DFT results

Within r2SCAN+U, Li2V(PO4)F2 in Pc (remark: the magnetic order is undecided) is found to have a maximum atomic magnetic moment μ_max of 1.52 μ_B, a magnetisation μ0M of 0.22 T and a magnetic energy difference ΔE = E_other − EFM (lowest-energy other order) of 0.0 meV per magnetic atom.
Co4Li7O12 in C2 was studied in r2SCAN+U (remark: the magnetic order is undecided), where its maximum atomic magnetic moment μ_max equals 1.44 μ_B, its magnetisation μ0M equals 0.18 T and its magnetic energy difference ΔE = E_other − EFM (lowest-energy other order) equals -3 meV per magnetic atom.
Within DFT (r2SCAN), PrCo4Ni in P-6m2 (remark: 4f moments left out) is found to have a maximum atomic magnetic moment μ_max of 1.84 μ_B, a magnetisation μ0M of 0.90 T, an absolute spin polarisation at the Fermi level of 59 % and a magnetic energy difference ΔE = E_other − EFM (lowest-energy other order) of 48 meV per magnetic atom.
VCr3O6 in R3 was studied in r2SCAN+U, where its maximum atomic magnetic moment μ_max equals 2.41 μ_B, its magnetisation μ0M equals 0.12 T and its magnetic energy difference ΔE = E_other − EFM (lowest-energy other order) equals -31 meV per magnetic atom.
Within r2SCAN+rVV10, Mn4RbSbP2 in P4mm is found to have a maximum atomic magnetic moment μ_max of 3.81 μ_B, a magnetisation μ0M of 0.00 T, an absolute spin polarisation at the Fermi level of 0.0 % and a magnetic energy difference ΔE = E_other − EFM (lowest-energy other order) of -286 meV per magnetic atom.
Within DFT (PBE), CeYAl2O6 in Pmc21 is found to have a maximum atomic magnetic moment μ_max of 0.92 μ_B, a magnetisation μ0M of 0.11 T and a magnetic energy difference ΔE = E_other − EFM (lowest-energy other order) of 0.0 meV per magnetic atom.
Within r2SCAN+U, Co2Sr2O5 in P4/nbm is found to have a maximum atomic magnetic moment μ_max of 2.73 μ_B, a magnetisation μ0M of 0.00 T and a magnetic energy difference ΔE = E_other − EFM (lowest-energy other order) of -268 meV per magnetic atom. In experiments on SrCoO2.5 (Ima2), the ordered moment is 3.12 μB (for Co, give or take 0.13, the larger of two, on the octahedral site, at 10 K, by neutron diffraction, on a powder).
Lu2MnO2I4 in P-4m2 was studied in r2SCAN+rVV10, where its maximum atomic magnetic moment μ_max equals 4.32 μ_B, its magnetisation μ0M equals 0.00 T and its magnetic energy difference ΔE = E_other − EFM (lowest-energy other order) equals -97 meV per magnetic atom.
Co3FeO4 in I222 was studied in r2SCAN+U, where its maximum atomic magnetic moment μ_max equals 3.28 μ_B, its magnetisation μ0M equals 0.00 T and its magnetic energy difference ΔE = E_other − EFM (lowest-energy other order) equals -100 meV per magnetic atom.
RuTiMn2O6 in P1 was studied in r2SCAN+U, where its maximum atomic magnetic moment μ_max equals 4.05 μ_B, its magnetisation μ0M equals 0.85 T and its magnetic energy difference ΔE = E_other − EFM (lowest-energy other order) equals 32 meV per magnetic atom.
Ir2CoFe in Pmm2 was studied in DFT (r2SCAN), where its maximum atomic magnetic moment μ_max equals 3.08 μ_B, its magnetisation μ0M equals 0.00 T, its absolute spin polarisation at the Fermi level equals 0.0 % and its magnetic energy difference ΔE = E_other − EFM (lowest-energy other order) equals -116 meV per magnetic atom.
Within DFT (r2SCAN), LuFeCo in Imma is found to have a maximum atomic magnetic moment μ_max of 2.66 μ_B, a magnetisation μ0M of 0.82 T and an absolute spin polarisation at the Fermi level of 33 %.
Within DFT (r2SCAN), NaMnC3N3 in R-3 is found to have a maximum atomic magnetic moment μ_max of 4.13 μ_B, a magnetisation μ0M of 0.20 T and a magnetic energy difference ΔE = E_other − EFM (lowest-energy other order) of 17 meV per magnetic atom.
Ir2MnZr in Pmmm was studied in DFT (r2SCAN), where its maximum atomic magnetic moment μ_max equals 3.99 μ_B, its magnetisation μ0M equals 0.00 T, its absolute spin polarisation at the Fermi level equals 0.0 % and its magnetic energy difference ΔE = E_other − EFM (lowest-energy other order) equals -45 meV per magnetic atom.
OsInCa2O6 in P21/c was studied in DFT (r2SCAN), where its maximum atomic magnetic moment μ_max equals 1.38 μ_B, its magnetisation μ0M equals 0.00 T and its magnetic energy difference ΔE = E_other − EFM (lowest-energy other order) equals -15 meV per magnetic atom.
Ag8Mg4Gd3 in Fm-3m was studied in DFT (r2SCAN), where its maximum atomic magnetic moment μ_max equals 7.29 μ_B, its magnetisation μ0M equals 0.28 T, its absolute spin polarisation at the Fermi level equals 4 % and its magnetic energy difference ΔE = E_other − EFM (lowest-energy other order) equals -35 meV per magnetic atom.
PbNi2Ba in P4mm was studied in DFT (r2SCAN) (remark: the magnetic order is undecided), where its maximum atomic magnetic moment μ_max equals 0.94 μ_B, its magnetisation μ0M equals 0.16 T, its absolute spin polarisation at the Fermi level equals 48 % and its magnetic energy difference ΔE = E_other − EFM (lowest-energy other order) equals 0.0 meV per magnetic atom.
Within r2SCAN+rVV10, Mn2AgSe3 in Cmc21 is found to have a maximum atomic magnetic moment μ_max of 4.12 μ_B, a magnetisation μ0M of 0.71 T, an absolute spin polarisation at the Fermi level of 100 % and a magnetic energy difference ΔE = E_other − EFM (lowest-energy other order) of 33 meV per magnetic atom.
Within r2SCAN+rVV10, OsO2F in C2 is found to have a maximum atomic magnetic moment μ_max of 0.71 μ_B, a magnetisation μ0M of 0.00 T and a magnetic energy difference ΔE = E_other − EFM (lowest-energy other order) of -80 meV per magnetic atom.
Co2TeSe3 in P21 was studied in DFT (r2SCAN), where its maximum atomic magnetic moment μ_max equals 1.27 μ_B, its magnetisation μ0M equals 0.21 T, its absolute spin polarisation at the Fermi level equals 98 % and its magnetic energy difference ΔE = E_other − EFM (lowest-energy other order) equals 44 meV per magnetic atom.
Within r2SCAN+U, Co3Li2O6 in C2/m is found to have a maximum atomic magnetic moment μ_max of 1.03 μ_B, a magnetisation μ0M of 0.00 T and a magnetic energy difference ΔE = E_other − EFM (lowest-energy other order) of -5 meV per magnetic atom.
V3Mg2O5 in R3m was studied in r2SCAN+U, where its maximum atomic magnetic moment μ_max equals 2.19 μ_B, its magnetisation μ0M equals 0.00 T and its magnetic energy difference ΔE = E_other − EFM (lowest-energy other order) equals -290 meV per magnetic atom.
Cu9O8 in Cmmm was studied in DFT (r2SCAN) (remark: the magnetic order is undecided), where its maximum atomic magnetic moment μ_max equals 0.61 μ_B, its magnetisation μ0M equals 0.06 T and its magnetic energy difference ΔE = E_other − EFM (lowest-energy other order) equals -22 meV per magnetic atom.
Within DFT (r2SCAN), rhenium tetrafluoride in P2/c is found to have a maximum atomic magnetic moment μ_max of 1.28 μ_B, a magnetisation μ0M of 0.00 T and a magnetic energy difference ΔE = E_other − EFM (lowest-energy other order) of -6 meV per magnetic atom.
MnMo2O4 in I41/amd was studied in r2SCAN+U, where its maximum atomic magnetic moment μ_max equals 4.09 μ_B, its magnetisation μ0M equals 0.00 T and its magnetic energy difference ΔE = E_other − EFM (lowest-energy other order) equals -134.7 meV per magnetic atom.
Within DFT (r2SCAN), IrFe3N in Pm-3m is found to have a maximum atomic magnetic moment μ_max of 2.69 μ_B, a magnetisation μ0M of 1.95 T, an absolute spin polarisation at the Fermi level of 73 % and a magnetic energy difference ΔE = E_other − EFM (lowest-energy other order) of 54 meV per magnetic atom.
Be4FeNb in Cmmm was studied in DFT (r2SCAN), where its maximum atomic magnetic moment μ_max equals 2.05 μ_B, its magnetisation μ0M equals 0.00 T, its absolute spin polarisation at the Fermi level equals 0.0 % and its magnetic energy difference ΔE = E_other − EFM (lowest-energy other order) equals -16 meV per magnetic atom.
YbLaSb in I4/mmm was studied in r2SCAN+rVV10, where its maximum atomic magnetic moment μ_max equals 0.08 μ_B, its magnetisation μ0M equals 0.00 T, its absolute spin polarisation at the Fermi level equals 0.0 % and its magnetic energy difference ΔE = E_other − EFM (lowest-energy other order) equals -16 meV per magnetic atom.
Ni3O3(OH) in Imma was studied in r2SCAN+U, where its maximum atomic magnetic moment μ_max equals 1.66 μ_B, its magnetisation μ0M equals 0.00 T and its magnetic energy difference ΔE = E_other − EFM (lowest-energy other order) equals -67 meV per magnetic atom.
CaU2O6 in P-3m1 was studied in DFT (r2SCAN) (remark: the magnetic order is undecided), where its maximum atomic magnetic moment μ_max equals 0.82 μ_B, its magnetisation μ0M equals 0.20 T and its magnetic energy difference ΔE = E_other − EFM (lowest-energy other order) equals 0.0 meV per magnetic atom.
Within r2SCAN+rVV10, vanadium diiodide in R-3m is found to have a maximum atomic magnetic moment μ_max of 2.63 μ_B, a magnetisation μ0M of 0.00 T and a magnetic energy difference ΔE = E_other − EFM (lowest-energy other order) of -9 meV per magnetic atom.
Within hybrid DFT (HSE06), V4HO5 in C2 is found to have a maximum atomic magnetic moment μ_max of 1.77 μ_B, a magnetisation μ0M of 0.00 T and a magnetic energy difference ΔE = E_other − EFM (lowest-energy other order) of -70 meV per magnetic atom.